DFT results

HSEsol run on Pb2Ti2O5S (Amm2) finished: calculated energy band gap = 2.72 eV
DFT (PBE) run on orthorhombic zinc monoantimonide(010) slab (Pbca, #61), 3.8 Å film finished: calculated energy band gap = 0.95 eV [lab value: bulk ZnSb (orthorhombic, Pbca): band gap = 0.5 eV (indirect)]
DFT (PBE) run on 3R-molybdenum ditelluride, 2D form, 2 layers finished: calculated energy band gap = 1.01 eV [lab value: MoTe2 (1H hexagonal monolayer, P63/mmc): band gap = 1.9 eV (monolayer, film, 9 K, scanning tunneling spectroscopy)]
DFT (PBE) run on Al₂InGa₅As₈ (Cm, #8) finished: calculated energy band gap = 0.36 eV
HSE03 run on magnesium antimonate (P4₂/mnm, #136) finished: calculated energy band gap = 2.86 eV [lab value: optical gap = 4.05 eV (the middle of three measurements from 3.86 to 4.3 eV, at an unstated temperature)]
r²SCAN+D3(BJ) run on In₃AlP₃Sb (Amm2, #38) finished: calculated energy band gap = 0.66 eV
PBE0@PBE run on zinc oxide(10-10) slab, 8.5 Å film finished: calculated energy band gap = 3.37 eV [lab value: bulk ZnO (P63mc): band gap = 3.2 eV (300 K)]
rVV10 run on B₂CTe (R3m, #160) finished: calculated energy band gap = 0.00 eV
DFT (PBEsol) run on InGaO₃ (R3c, #161) finished: calculated energy band gap = 1.67 eV [lab value: InGaO3 (β-Ga2O3 type, C2/m): band gap = 3.3 eV (approximate)]
revPBE+D3(BJ) run on BaSnGe₂(001) slab (Cmcm, #63), 7.8 Å film finished: calculated energy band gap = 0.00 eV
DFT (PBEsol) run on Sn3Si5GeC9 (P31m) finished: calculated energy band gap = 0.73 eV
HSE06 hybrid DFT run on HfPtSSe₃ (Pm, #6), 2D form, 2 layers finished: calculated energy band gap = 0.99 eV
DFT-LDA run on NiPt (R-3m) finished: calculated energy band gap = 0.00 eV [lab value: Pt0.5Ni0.5 (alloy, disordered fcc, Fm-3m): band gap = 0 eV (a metal, no gap)]
DFT (PBE) run on WZrS₃Te, 2D form finished: calculated energy band gap = 0.00 eV
DFT-LDA run on In₄AlPAs₄ (Imm2, #44) (remark: doubtful: the result may owe much to the strain of another method's geometry) finished: calculated energy band gap = 0.00 eV
DFT (PBE) run on Cu₃AgI₄ (P-43m, #215) finished: calculated energy band gap = 1.02 eV
PBE+D3 run on beta-magnesium chloride finished: calculated energy band gap = 5.54 eV [lab value: MgCl2 (R-3m): band gap = 9.2 eV]
r2SCAN meta-GGA run on VFe (Pm-3m, #221) (remark: doubtful) finished: calculated energy band gap = 0.00 eV
r²SCAN+rVV10 run on Be₃ZnSTe₃ (R3m, #160) finished: calculated energy band gap = 2.14 eV
PBE0@PBE run on Bi₅SbTe₉ (Cm, #8), 2D form, 2 layers finished: calculated energy band gap = 1.44 eV
DFT (PBEsol) run on Li₂InGaO₄ (P-3m1, #164) finished: calculated energy band gap = 1.96 eV
DFT-LDA run on Ti4TaMo2Al9 (Pmmm) finished: calculated energy band gap = 0.00 eV
r²SCAN+rVV10 run on A-lanthanum oxide finished: calculated energy band gap = 4.19 eV [lab value: band gap = 5.4 eV (single crystal, optical absorption edge)]
HSEsol run on ordered Hf₀.₅Ti₀.₅O₂(001) slab (P2/c, #13), 5.0 Å film finished: calculated energy band gap = 4.46 eV [lab value: Hf0.5Ti0.5O2 (orthorhombic, Pbcn): optical gap = 3.42 eV (film, as deposited, indirect allowed transition, XPS Hf:Ti 0.48:0.52, optical absorption)]